Simulation summary

compound & symmetry & system & method & remark & result & measured \\
\hline
monoclinic NaAsS$_2$ & C2/c & (001)-oriented surface, film thickness 5.5 Å & rSCAN & - & calculated band gap E$_g$ 1.53 eV & bulk NaAsS2 (P21/c): band gap = 2.23 eV \\
orthorhombic CrSCl (chromium sulfide chloride) & Pmmn & neutral point defect $\mathrm{Cu_{i}}$, supercell size: 24 atoms & vdW-DF2 & - & net spin magnetisation per cell 25 μB; largest local magnetic moment (spin contribution) 3.016 μB & - \\
tetragonal strontium bismuth oxide Sr$_5$Bi$_2$O$_2$ & P4/mmm & point defect $\mathrm{F_{O}}$, 1/8 substitution & HSE06 & doubtful: it includes the strain energy of another functional's geometry & substitution energy -0.17 eV & - \\
SnGe2 & C2/m & (100) surface, 9.0 Å film, hydrogen-capped & PBEsol & - & surface energy referenced to the bulk and molecular H$_2$ 0.645 J/m^2 & - \\